Be4TeO7 (F-43m, #216) by PBE -> theoretical lowest direct bandgap 1.32 eV
Co2PdBe2 (I4/mmm, #139) by r²SCAN -> V/N 10.2 Å^3/atom
Zr4V8N7 (Cmm2, #35) by PBE -> shear modulus 108 GPa, Young's modulus of elasticity 280 GPa
Hf6O9N2 (P1, #1) by PBE -> density ρ 9.67 g cm⁻³, cohesive energy Ec 7.57 eV/atom
YHf2NbO8 (Cm) by r²SCAN -> density ρ 7.86 g cm⁻³, cohesive energy Ec 7.42 eV/atom
Ba2BiO3I (C2/m, #12) by r2SCAN+rVV10 -> ΔHf -2.17 eV/atom
FeSI (I2_12_12_1, #24) by r²SCAN -> net magnetic moment μ 0.00 μB per atom
boron subarsenide (R-3m, #166) by diffusion Monte Carlo on cohesion (with LDA's fixed nodes, against r2SCAN+rVV10) -> DMC correction to the cohesive energy -0.24 eV/atom
Ba2CuMoO6 (I4/mmm, #139) by r²SCAN -> ΔHf -2.39 eV/atom
spinel zinc thiochromite (Fd-3m, #227) by PBE -> V/N 17.9 Å^3/atom; vs observed: volume = 17.78 Å³/atom (diffraction)
RbSbS2 (C2/c) by HSE06 -> theoretical lowest direct bandgap 2.57 eV
Er2ZrS5 (Pnma, #62) by r²SCAN -> ΔHf -2.17 eV/atom
SiC (R-3m) by PBE -> theoretical bandgap energy 0.36 eV; vs observed: SiC (6H, P63mc): band gap = 2.86 eV (298 K, indirect)
magnesium fluorosilicate (Fm-3m, #225) by r2SCAN0 -> net magnetic moment μ 0.00 μB per atom
Hg3CdTe4 (P-43m, #215) by r²SCAN -> V/N 35.4 Å^3/atom
BaIr3As2 (P6/mmm) by r²SCAN -> net magnetic moment μ 0.00 μB per atom